When Sn₃Pb (I-42d) is calculated with rVV10 (remark: doubtful: the k-mesh, or the interpolation on it, may be too coarse), the N(E) within ~0.2 eV of EF is 0.555 states/eV per atom.
We ran PBEsol+SOC on Fe7Co (Fm-3m) and found that its theoretical energy band gap is 0.00 eV.
We ran HSE06 on Pt2NiRu3 (R3m) and found that its N(E) within ~0.2 eV of EF is 0.788 states/eV per atom.
We ran PBEsol on CoIr3Ga4 (Im-3m) and found that its magnetization M is 0.05 μB/atom.
When Ti₅Co₆Cu (Immm) (-3% uniaxial strain along [001]) is calculated with MACE-MPA-0 (machine-learned potential), the elastic strain energy is 4.911 meV/atom and the uniaxial stress (+ tensile, − compressive) is -4.045 GPa.
When CdSiO₃ (P2₁/c) (+2% uniaxial strain along [010]) is calculated with r²SCAN (remark: doubtful), the harmonic average of the effective mass of holes over crystal directions is 3.012 m_0.
When Mo₂Ag₂CuAl₃ (P4mm) is calculated with r²SCAN, the N(E) within ~0.2 eV of EF is 0.449 states/eV per atom, the Voigt–Reuss–Hill shear modulus is 61.75 GPa, the modulus of elasticity (Hill average) is 163.1 GPa, the C11 is 206.0 GPa, the C12 is 156.9 GPa and the C13 is 106.3 GPa.
We ran PBE0@PBE on an atomically thin sheet of Pt₃S₂Te₂Se₂ and found that its VBM depth below vacuum is 5.82 eV.
We ran r²SCAN on Ti₄Mn₃Ru (Pmmm) (remark: doubtful) and found that its volume is 14.1 Å³ per atom.
We ran r2SCAN+D3(BJ) on LiCdBr₃ (C2/m) (remark: doubtful) and found that its harmonic average of the effective mass of holes over crystal directions is 1.085 m_0.
We ran PBEsol+DMFT on MnAl2 (P4/mmm) and found that its largest lasting magnetic moment of any d shell in the paramagnetic regime is 1.144 μ_B, its largest instantaneous d-shell magnetic moment is 2.183 μ_B and its quasiparticle mass enhancement 1/Z is 2.550.
When Heusler MnFe₂Si is calculated with PBEsol+SOC, the magnetization M is 0.75 μB/atom. In experiments on it, the saturation moment per atom is 0.4625 μB (2 K, spontaneous magnetization).
We ran SG4 on Cs2CeCl6 (P-3m1) and found that its volume is 33.2 Å³ per atom. Measurements on it find a volume of 32.48 Å³/atom (diffraction).
We ran Hartree-Fock on Li2MgBr4 (Cmmm) (+0.8% uniaxial strain along [010]) and found that its theoretical energy band gap is 12.61 eV.
We ran HSE06+D3 on C₁₀H₁₀O₂S₂ (C2/c) (-1.5% biaxial strain in the (010) plane) and found that its theoretical minimum direct band gap is 4.784 eV, its elastic strain energy is 0.591 meV/atom and its mean in-plane stress (negative in compression) is -0.472 GPa.
We ran PBE on Mn₂₃B₂C₄ (Imm2) and found that its theoretical lowest unoccupied minus highest occupied band energy on the Brillouin-zone sampling grid (can exceed the band gap, 0 if smaller than 0.1 eV) is 0.00 eV.
We ran PBEsol on Ni₂AgCu₅ (Pmm2) (-2% uniaxial strain along [100]) and found that its N(E) within ~0.2 eV of EF is 0.506 states/eV per atom, its elastic strain energy is 2.578 meV/atom and its uniaxial stress (+ tensile, − compressive) is -3.645 GPa.
When WMoPt2 (Cmmm) is calculated with BEEF-vdW, the formation energy is -0.18 eV per atom.
When ScAuTe₂ (R-3m) is calculated with HSE06 (remark: doubtful: the cell is unstable against strain in DFT), the C11 is 95.61 GPa, the C12 is 47.83 GPa, the C13 is 50.49 GPa, the C33 is 83.90 GPa and the C44 is -40.13 GPa.
When Ge₃Sn₂S₃Te₂ (Cm) is calculated with r²SCAN (remark: doubtful), the harmonic average of the effective mass of holes over crystal directions is 0.099 m_0.
When Pb₅S₂SeTe₂ (I4mm) (at 4 GPa) is calculated with HSE06, the volume is 28.4 Å³ per atom.
We ran MS1 on CrAs (I4₁md) and found that its formation energy is -0.04 eV per atom.
We ran PET-OMat-S (machine-learned potential) on MnFe₈Co₃Pt₄ (P4mm) and found that its volume is 12.7 Å³ per atom.
When MnNi₃Pt (I4mm) (on the lattice of MnNi3Co) is calculated with PBEsol, the average nearest-neighbor distance ⟨dNN⟩ is 2.398 Å and the mean bond length between the Pt site and its 14 nearest neighbours is 2.646 Å.
We ran HSE06 on HfAuCuIn (F-43m) (on the lattice of HfPdCuIn) (remark: doubtful) and found that its average vF is 8.786 10⁵ m/s.
We ran LAK on MgHg3Se3Te (P3m1) (+3% biaxial strain in the (11-20) plane) and found that its volume is 32.8 Å³ per atom.
We ran LDA on Ru₇Ir₃ (P-6m2) and found that its N(E) within ~0.2 eV of EF is 0.795 states/eV per atom.
We ran HSE06 on SrPb₂Hf₃O₉ (Cmmm) and found that its a-axis lattice constant is 5.811 Å, its b-axis length is 17.46 Å, its lattice parameter c is 4.108 Å, its crystal density is 9.416 g/cm^3 and its average nearest-neighbor distance ⟨dNN⟩ is 2.205 Å.
We ran PET-MAD-S 1.6 (machine-learned potential) on RuIr₃O₈ (Immm) (-2% biaxial strain in the (100) plane) and found that its elastic strain energy is 11.94 meV/atom and its mean in-plane stress (negative in compression) is -9.441 GPa.
We ran rVV10 on PbH₃F₂NOS (P-1) (at 0.5 GPa) and found that its electron effective mass m* is 0.70 m_0.
When Ag3Hg (Pm-3m) is calculated with vdW-DF3-opt2, the lowest q = 0 optical phonon frequency ν_opt (minus sign if imaginary) is 82.23 cm-1.
We ran rVV10 on C18H12Br4 (P-1) (at 8 GPa) and found that its theoretical energy band gap is 1.04 eV.